First-principles data

DFT-PBE run on ordered Hf0.25Zr0.25Ti0.5Si2 [Cm, no. 8], at p = 2 GPa finished: average DOS within approximately ±0.4 eV of the Fermi level = 0.275 states/eV per atom
DFT-PBEsol run on Hf3Sn3N8 [R-3m, no. 166], ε_biax = +2% in the (11-20) plane finished: strain perpendicular to the (11-20) plane = -1.242 %
DFT-r2SCAN run on WNb2 [P-3m1] finished: average DOS within approximately ±0.2 eV of the Fermi level = 0.916 states/eV per atom
DFT-PBEsol run on TaNbWC3 [P3m1] finished: average volume per atom = 10.7 Å³ per atom
PET-OMat-S (machine-learned potential) run on CuCo2InO4 [C2/m, no. 12], ε_biax = +1% in the (001) plane finished: strain energy = 1.990 meV per atom, average in-plane stress (tensile positive) = 2.937 GPa
DFT-r2SCAN run on PtCu3 [C2/m, no. 12], ε_biax = -1.5% in the (100) plane finished: lattice parameter along the a axis = 8.702 Å, b = 2.691 Å, cell parameter along the c axis = 4.341 Å, mass per unit volume = 12.92 g cm⁻³, mean nearest-neighbor separation = 2.534 Å, shortest bond length from Cu to its first coordination sphere = 2.514 Å
DFT (LDA) run on ReMoO5 [Cc, no. 9], at p = 4 GPa (remark: doubtful: the average over energy may be far from the value at the Fermi level itself, and can even change the other way) finished: average DOS within approximately ±0.4 eV of the Fermi level = 0.366 states/eV per atom
PBEsol+D3(BJ) run on BiSbSeTe2 [Cm, no. 8], uniaxial strain ∥ [100]: -2.4%, transverse dimensions constant (remark: doubtful: the gap is so narrow that the bands may be crossed or inverted) finished: theoretical smallest direct gap = 0.113 eV
DFT-PBEsol run on CoCu [Pm-3m] finished: mass per unit volume = 9.290 g cm⁻³, mean nearest-neighbor separation = 2.423 Å, lattice parameter along the a axis = 2.797 Å, minimum pair distance r_min around Cu sites = 2.423 Å
DFT-PBEsol run on dinickel germanide [P63/mmc, no. 194] finished: average DOS within approximately ±0.2 eV of the Fermi level = 0.609 states/eV per atom
DFT-PBE run on rock-salt AgF [Fm-3m] finished: average volume per atom = 15.8 Å³ per atom; vs experiment: volume 14.89 Å³/atom (diffraction)
DFT-PBE run on RuCoNi2Si8 [P2/m, no. 10], at p = 7.5 GPa finished: average DOS within approximately ±0.4 eV of the Fermi level = 0.267 states/eV per atom
r2SCAN+D3(BJ)-ATM run on Ge2CSe6 [C222, no. 21], at p = 3 GPa finished: average volume per atom = 27.5 Å³ per atom
DFT-PBEsol run on HfVB2 [Pmc21, no. 26] finished: average volume per atom = 10.8 Å³ per atom
PBE+U run on PbNi3Sn4O12 [Im-3] finished: ΔHf = -1.70 eV atom⁻¹
GLLB-SC run on ordered In0.25Ga0.75P [Cm, no. 8], ε_biax = +1.2% in the (100) plane finished: hole eff. mass (directional harmonic avg.) = 0.231 m₀